According to PET-OMat-S (machine-learned potential), Fe2CoNi in P4/mmm has a second-order elastic constant C11 of 167.5 GPa, a second-order elastic constant C12 of 190.1 GPa, a second-order elastic constant C13 of 134.5 GPa, a second-order elastic constant C33 of 232.1 GPa and a second-order elastic constant C44 of 98.41 GPa.
At the PET-OMAD-S (machine-learned potential) level, Lu2Sc2InGa2N7 in Imm2 (remark: without LO-TO splitting) shows a highest optical phonon frequency at Γ of 628 cm^-1.
At the AM05 level, ThAu2 in P6/mmm shows a DOS within ~0.2 eV of EF of 0.593 states/eV per atom and a Fermi-surface average of vF of 5.008 10⁵ m/s.
According to r2SCAN meta-GGA, La3ScO6 in P3m1 (remark: doubtful: it includes the strain energy of another functional's geometry) has a ΔHf of -3.67 eV atom⁻¹.
At the GGA-PBE level, K2CuAs in Cmcm shows a minimum optical phonon frequency ω_min at the Γ point (imaginary modes negative) of 62.23 cm^-1.
According to GGA-PBE, a two-dimensional crystal of ReSSe (remark: doubtful) has a work function Φ of 4.31 eV.
According to vdW-DF-C09, cubic PbTiO3 has a ΔHf of -2.60 eV atom⁻¹. Experimentally, PbTiO3 (macedonite, P4mm) has a formation enthalpy of -1198.7 kJ/mol (298.15 K).
At the GGA-PBE level, antifluorite Rh2P shows a ΔHf of -0.77 eV atom⁻¹.
According to GGA-PBEsol, NaAgBr2 in P4/mmm (at the lattice parameters of NaAgCl2) has a mean nearest-neighbor separation of 2.745 Å and a mean distance between the bromine site and the 6 closest atoms of 2.750 Å.
At the GGA-PBE level, BaAl2TiO6 in I-42m shows a crystallographic density Dx of 5.118 g/cm³, a mean nearest-neighbor separation of 1.983 Å, a cell parameter a of 5.438 Å, a lattice parameter c of 7.355 Å and a mean distance between the barium site and the 20 closest atoms of 2.955 Å.
At the DFT-LDA level, Li3W4O12 in Im-3m (remark: doubtful: it includes the strain energy of another functional's geometry) shows a ΔHf of -2.52 eV atom⁻¹.
According to GGA-PBEsol, Au3InSb in P2/m (+3% uniaxial strain along [001]) (remark: doubtful) has a distance from indium to the furthest atom in its first coordination sphere of 3.450 Å.
At the PET-OMat-S (machine-learned potential) level, GdAgGe in P-62m (under biaxial strain of +1.6% in the (0001) plane) shows a strain energy of 3.187 meV atom⁻¹ and an avg. in-plane stress (+ = tension) of 1.441 GPa.
At the GGA-PBE level, ordered InAs0.5Sb0.5 in C222 shows a DOS within ~0.2 eV of EF of 0.417 states/eV per atom.
At the PBE+U level, Eu2FeO3 in C2/c shows a ΔHf of -2.49 eV atom⁻¹.
According to GGA-PBE, Na3PBr6 in Fm-3m (at 1 GPa) has a cell parameter a of 10.65 Å, a crystallographic density Dx of 3.181 g/cm³, a mean nearest-neighbor separation of 2.813 Å and a d_avg (Na site to first-shell neighbours) of 3.572 Å.
According to GFN1-xTB (tight binding), WSSe in Cm (-0.8% biaxial strain in the (100) plane) has a cell volume per atom of 17.6 Å3/atom.
According to GGA-PBEsol, Na2PdAgF6 in Fm-3m has a DOS within ~0.2 eV of EF of 0.356 states/eV per atom.
At the SevenNet-l3i5 (machine-learned potential) level, NbMn2Al in Fm-3m shows a ΔHf of -0.29 eV atom⁻¹.
According to PBE+U, ordered Cd0.25Zn0.75Ni2O4 in P-4m2 has a cell parameter a of 5.955 Å and a lattice parameter c of 8.389 Å.
According to PBE+U, GdPt3In5Ga in Pmmn has a magnetic moment per atom of 0.72 μB/atom.
At the r2SCAN meta-GGA level, SnWO5 in Pmc21 shows an effective mass of electrons of 0.57 mₑ.
According to HSE06@PBE, a two-dimensional crystal of ordered W0.5Mo0.5Se2 (at the lattice parameters of WMoS4) has a calculated lowest direct band-gap energy E_dir of 1.923 eV.
At the SevenNet-l3i5 (machine-learned potential) level, NaInS2 in Pna21 (remark: without LO-TO splitting) shows a highest optical phonon frequency at Γ of 324 cm^-1. Experiment gives NaInS2 (rhombohedral layered, R-3m) a highest zone-centre phonon of 293 cm⁻¹ (film, 300 K, Raman).